tetragonal Li2Si2O5 (I41/a) by DFT (PBEsol) -> volume 15.1 A^3/atom [experiment: Li2Si2O5 (Ccc2): volume 11.23 Å³/atom (293 K, diffraction)]
Sc2PCl2I, nanosheet by rev-vdW-DF2 -> theoretical band gap 0.97 eV
orthorhombic CdHgTe2 (Pmc21), ε_[100] = +1.2%, uniaxial by DFT (PBEsol) -> elastic strain energy 0.500 meV per atom, uniaxial normal stress (compression negative) 0.435 GPa
3C-SiC by revTPSS -> E_f -0.37 eV/atom [experiment: formation enthalpy -0.338 eV/atom (cubic, beta, 298.15 K)]
orthorhombic SnSi2CGe2 (Imm2), +2% equibiaxial strain in (001), other strain components zero by DFT (PBEsol) (remark: doubtful) -> elastic strain energy 8.712 meV per atom
monoclinic KTlH4N2 (Pm) by DFT-LDA -> hole effective mass (harmonic mean over directions) 0.533 mₑ
forsterite (Mg2SiO4) (Pnma), at 4.5 GPa by DFT (PBEsol) -> volume 10.0 A^3/atom [experiment: Mg2SiO4 (Pnma) at ambient pressure: volume 10.34 Å³/atom (diffraction)]
monoclinic PtPdNi2Ge4 (Pm), ε_[001] = -3%, uniaxial by DFT (PBE) -> mean density of states in a window of roughly ±0.2 eV centred on EF 0.286 states/eV per atom, elastic strain energy 4.999 meV per atom, uniaxial normal stress (compression negative) -3.415 GPa
Co (Fm-3m) by DFT (PBE) -> volume 10.9 A^3/atom [experiment: volume 11.13 Å³/atom (291 K, diffraction)]
WMoS4, nanosheet, +3% in-plane uniaxial strain perpendicular to the shortest lattice vector by DFT (PBE) -> electron affinity χ 4.19 eV
1T-PtSe2 (P-3m1) by rev-vdW-DF2 -> volume 20.6 A^3/atom [experiment: volume 20.18 Å³/atom (diffraction)]
tetragonal CoIr (P4/mmm) by DFT (PBE) (remark: doubtful) -> energy difference ΔE with respect to the P4/nmm arrangement having 17% dissimilar-atom pairs -19.99 meV per atom
monoclinic Sn3CdMgSe5 (Cm) by HSE06@PBE -> theoretical Eg (direct) 1.021 eV
Sn3SiO8 (Cmmm), +3% uniaxial strain along [001] by DFT (PBE) -> electron effective mass m* 0.18 mₑ
cubic ReTe2 (Pa-3) by DFT (PBE) (remark: doubtful) -> mean density of states in a window of roughly ±0.4 eV centred on EF 1.036 states/eV per atom
FeSe (P63/mmc), spins alternating (10-10) planes by DFT (PBEsol) -> net magnetic moment μ 0.00 μ_B/atom